| formula | space group | system | method | remark | result | expt. |
|---|---|---|---|---|---|---|
| C4H20B4Cl2N2O6 | P-1, #2 | under an applied pressure of 3 GPa | rVV10 | - | bulk modulus B_0 34 GPa | - |
| Cd6Se5Te | P-3m1, #164 | - | r²SCAN | - | V/N 23.9 A^3/atom | - |
| Zn2SiO4 | I-42d | -3% uniaxial strain along [001], other dimensions held | TPSS | doubtful | directionally averaged hole effective mass (harmonic mean) 2.566 m_e | - |
| Ti-Ag-Al compound Ti2AgAl3 | P63/mmc, #194 | - | r²SCAN | - | E_form -0.35 eV per atom | - |
| Sc-Ag-Cu-Zn compound Sc4AgCu2Zn | R-3m, #166 | - | GGA-PBEsol | - | wavenumber of the lowest-lying optical phonon at the Brillouin zone centre (negative if imaginary) 74.70 cm⁻¹ | - |
| LiSr2AgP2 | Amm2 | - | GGA-PBEsol | - | theoretical electronic band gap 0.46 eV | - |
| AgCuGa2Te3Se | P1 | P1 order with 50% unlike pairs | PET-MAD-S 1.6+D3(BJ) (machine-learned potential) | - | E_form -0.32 eV per atom | - |
| iron cobalt germanide (Fe6CoGe) | P4/mmm, #123 | - | PET-OMat-S (machine-learned potential) | without LO-TO splitting | highest Γ-point phonon frequency 301 cm⁻¹ | - |
| Rh-Co-Al compound RhCoAl | Fmmm, #69 | - | GGA-PBEsol | - | unit-cell edge length a 5.281 angstrom; b lattice parameter 7.029 angstrom; length of lattice vector c 8.969 angstrom; volumetric mass density 7.534 g cm⁻³; mean nearest-neighbour distance 2.409 angstrom | - |
| lanthanum gallium aluminum silicide (La2GaAl4Si) | Amm2, #38 | - | r²SCAN | - | bulk modulus B_0 70 GPa | - |
| α-AgGaO2 | R-3m | +1.5% biaxial strain in the (0001) plane | r²SCAN | - | V/N 12.3 A^3/atom | unstrained AgGaO2 (Pna21): volume = 13.59 Å³/atom (293 K, diffraction) |
| C8H14O4 | P1, #1 | under an applied pressure of 0.5 GPa | HSE06+BSE | - | binding energy of the lowest Q = 0 exciton 3.994 eV; optical gap (lowest bright exciton) 5.911 eV; BSE refractive index at 589 nm 1.666 | - |
| barium osmium bismuth oxide (Ba2OsBiO6) | R-3, #148 | - | GGA-PBEsol | - | V/N 15.2 A^3/atom | - |
| YWAs3 | P21/m | -1.5% biaxial strain in the (001) plane | r²SCAN | - | unit-cell edge length a 7.253 angstrom; b lattice parameter 4.214 angstrom; length of lattice vector c 10.12 angstrom; volumetric mass density 5.587 g cm⁻³; mean nearest-neighbour distance 2.489 angstrom; shortest center-to-vertex distance in the W coordination polyhedron 2.357 angstrom | - |
| HfNbTaTiC4 | P-1 | - | HSE | - | V/N 11.1 A^3/atom | - |
| Pt7Pd | Fm-3m | - | PBEsol+DMFT | - | largest local d moment surviving at long times in the paramagnet 0.101 Bohr magnetons; instantaneous d-shell moment (maximum over sites) 0.760 Bohr magnetons; effective mass enhancement 1.019 | - |